{"compound": "BaTiSe3", "space_group": "P3m1", "method": "HSE06", "computed smallest direct gap [eV]": 1.274, "measured": "BaTiSe3 (P31c): band gap = 0.2 eV (lowest absorption edge in polarised infrared transmission)"}
{"compound": "In4Hf2WO12", "space_group": "P1", "method": "PET-MAD-S 1.6 (machine-learned potential)", "shear modulus (Hill average) [GPa]": 74.42, "Young's modulus (Hill average) [GPa]": 197.2, "Poisson's ratio (Hill average)": 0.325, "longitudinal speed of sound in a polycrystal [km/s]": 5.754, "transverse speed of sound in a polycrystal [km/s]": 2.933, "elastic Debye temperature [K]": 426.9}
{"compound": "Co2AlSi2", "space_group": "P-3m1", "system": "biaxial ε∥ = -2%, (0001) plane", "method": "r²SCAN", "density of states within about 0.2 eV of the Fermi level [states/eV per atom]": 0.262, "energy relative to the unstrained cell [meV/atom]": 12.39, "mean in-plane stress, positive in tension [GPa]": -8.391}
{"compound": "ErPdBi", "space_group": "F-43m", "method": "PET-OMat-S (machine-learned potential)", "volume [Å³ per atom]": 25.0}
{"compound": "TiRuFeAl", "space_group": "F-43m", "method": "r²SCAN", "density of states within about 0.2 eV of the Fermi level [states/eV per atom]": 0.778, "mean Fermi velocity [10⁵ m/s]": 2.332, "spin polarisation near the Fermi level [%]": -83.24, "elastic constant C11 [GPa]": 204.3, "elastic constant C12 [GPa]": 161.6, "elastic constant C44 [GPa]": -11.82}
{"compound": "HfNb3Co8Al4", "space_group": "Pm-3m", "method": "MACE-MPA-0 (machine-learned potential)", "formation energy [eV per atom]": -0.46}
{"compound": "BaLi4GeSi2", "space_group": "P4/mmm", "method": "SevenNet-0 (machine-learned potential)", "remark": "doubtful: it relaxed to a cell whose proportions differ from the given one's by over 8%", "volume [Å³ per atom]": 21.6}
{"compound": "tetragonal SrSnO3", "space_group": "I4/mcm", "system": "+3% biaxial strain in the (001) plane, other dimensions held", "method": "BLYP+D3(BJ)", "computed band gap [eV]": 1.09, "measured": "unstrained SrSnO3 (perovskite, Pnma): optical gap = 4.06 eV"}